With SCAN, we obtain for Y3GaAs4 [P3m1] (at a pressure of 8 GPa) a mean atomic volume of 25.8 Å^3/atom.
Calculations on TaMo [Cmmm] (ε_biax = +0.8% in the (001) plane) with optB88-vdW yield a density of states N(E) averaged over approximately EF ± 0.2 eV of 0.704 states/eV per atom, a mean magnitude of the group velocity on the Fermi surface of 6.722 10⁵ m/s, a strain energy per atom of 1.968 meV atom⁻¹ and a direction-averaged in-plane stress σip (positive for tension) of 2.254 GPa.
Calculations on Nb3Sb [Pm-3n] (+1.6% (001) biaxial strain, out-of-plane dimension fixed) with PBEsol yield a strain energy per atom of 11.23 meV atom⁻¹ and a direction-averaged in-plane stress σip (positive for tension) of 6.579 GPa.
With PBE, we obtain for TiTaCAl [R3m] a crystallographic density Dx of 7.761 g/cc, a mean nearest-neighbor separation of 2.325 angstrom, a length of lattice vector a of 3.067 angstrom, a unit-cell parameter c of 21.10 angstrom and an average Al-site bond length (12 nearest neighbors) of 2.988 angstrom.
With r²SCAN, we obtain for CaIrS2O [Cmcm] (at a pressure of 2.5 GPa) a mean atomic volume of 15.9 Å^3/atom.
Calculations on NiAl3 [Cmmm] with AM05 yield a density of states N(E) averaged over approximately EF ± 0.2 eV of 0.402 states/eV per atom.
Calculations on NaMnH3 [Pm-3m] (ε_biax = -1.5% in the (111) plane) with PBEsol (remark: not the ground state) yield a largest single-site spin moment (m_max) of 3.736 Bohr magnetons, a strain energy per atom of 1.725 meV atom⁻¹ and a direction-averaged in-plane stress σip (positive for tension) of -1.688 GPa.
With PBE+D3(BJ), we obtain for cubic GaN (+1.5% (001) biaxial strain, out-of-plane dimension fixed) (remark: doubtful: it includes the strain energy of another functional's geometry) a strain energy per atom of 12.75 meV atom⁻¹.
With PBEsol, we obtain for SrCd3F8 [Pm-3m] (at a pressure of 2 GPa) a mean atomic volume of 13.5 Å^3/atom.
With LDA, we obtain for Zr2SeS [Imm2] (on the lattice of Ti2SeS) a density of states N(E) averaged over approximately EF ± 0.2 eV of 0.143 states/eV per atom.
Calculations on LiRhPtBi [F-43m] with PET-OMAD-S (machine-learned potential) (remark: without LO-TO splitting) yield a highest-frequency Γ mode without LO–TO splitting of 348 cm⁻¹.
With HSE06, we obtain for MgSeO4 [Cmcm] (fixed MnSeO4 cell) a calculated bandgap of 5.06 eV.
Calculations on Ga2AlPAs2 [I-4m2] with optB88-vdW yield a calculated bandgap of 0.93 eV.
Calculations on Ca2PbBr6 [P-3m1] with PBE yield a crystallographic density Dx of 4.445 g/cc, a mean nearest-neighbor separation of 3.087 angstrom, a length of lattice vector a of 5.150 angstrom, a unit-cell parameter c of 12.47 angstrom and an average distance from the Br site to its first coordination shell of 3.394 angstrom.
Calculations on TaVO5 [P2/m] (at a pressure of 5 GPa) with r²SCAN yield a calculated bandgap of 0.77 eV.
With LDA, we obtain for SrCa6Ge [P4/mmm] an E_form of -0.16 eV atom⁻¹.
Calculations on PtPd3Si4 [Pm] with PBE yield a density of states N(E) averaged over approximately EF ± 0.2 eV of 0.254 states/eV per atom.
Calculations on a 2D sheet of MoSeTe with WC (remark: doubtful) yield a density of states N(E) averaged over approximately EF ± 0.2 eV of 0.220 states/eV per atom.
Calculations on LiH [Fm-3m] (-2% biaxial strain in the (001) plane) with RPBE yield a calculated Eg (direct) of 3.045 eV.
Calculations on GeSi2O6 [C2] (+2.4% uniaxial strain along [100]) with LDA yield a calculated bandgap of 5.15 eV.
Calculations on PtRh3CuAl3 [P4mm] with r²SCAN yield a density of states N(E) averaged over approximately EF ± 0.2 eV of 0.224 states/eV per atom.
Calculations on Ir3Ag3Sb2 [P4mm] with MACE-MPA-0 (machine-learned potential) yield a Voigt–Reuss–Hill shear modulus of 28.77 GPa, an aggregate Young's modulus Y (VRH) of 79.17 GPa, an elastic constant C11 of 177.8 GPa, an elastic constant C12 of 126.0 GPa, an elastic constant C13 of 86.01 GPa and an elastic constant C33 of 98.14 GPa.
Calculations on Sc2Ge2Te5 [P-3m1] with rev-vdW-DF2 (remark: doubtful) yield a harmonic average of the effective mass of holes over crystal directions of 0.643 m₀.
Calculations on Hg2Fe2OF6 [Fd-3m] with r²SCAN yield a magnetic moment per atom of 0.00 μB/atom.
With PBEsol, we obtain for a 2D sheet of InSbSeTe2 a conduction band minimum below the vacuum level of 4.98 eV.
With revTPSS, we obtain for Mo2N [I41/amd] a density of states N(E) averaged over approximately EF ± 0.2 eV of 0.670 states/eV per atom.
With LDA, we obtain for TiMoSe2S2 [P-6m2] a density of states N(E) averaged over approximately EF ± 0.2 eV of 0.239 states/eV per atom.
Calculations on Pd5NiTe6 [P-3m1] with PET-OMat-S (machine-learned potential) yield an elastic constant C44 of 19.45 GPa, a Poisson's ratio (Voigt–Reuss–Hill average) of 0.391, a polycrystalline longitudinal sound velocity of 3.678 km s⁻¹, a transverse sound velocity vt of the polycrystalline aggregate of 1.556 km s⁻¹ and a Debye temperature ΘD from the average sound velocity of 188.5 K.
Experiment gives unstrained YRh3B (Pm-3m) a volume of 14.44 Å³/atom (diffraction). With SevenNet-l3i5 (machine-learned potential), we obtain for perovskite-type YRh3B (ε_biax = +1.5% in the (110) plane) a mean atomic volume of 15.2 Å^3/atom.
With SevenNet-0 (machine-learned potential), we obtain for InY3Al2N6 [P3m1] a bulk modulus B0 of 122 GPa.
Calculations on MgZnSn2O6 [R3] (+2% biaxial strain in the (11-20) plane) with PBE (remark: doubtful) yield a harmonic average of the effective mass of holes over crystal directions of 2.304 m₀.
With GFN1-xTB (tight binding), we obtain for Ge3Si [R3m] (ε_biax = -1.5% in the (0001) plane) (remark: without LO-TO splitting) a highest-frequency Γ mode without LO–TO splitting of 339 cm⁻¹.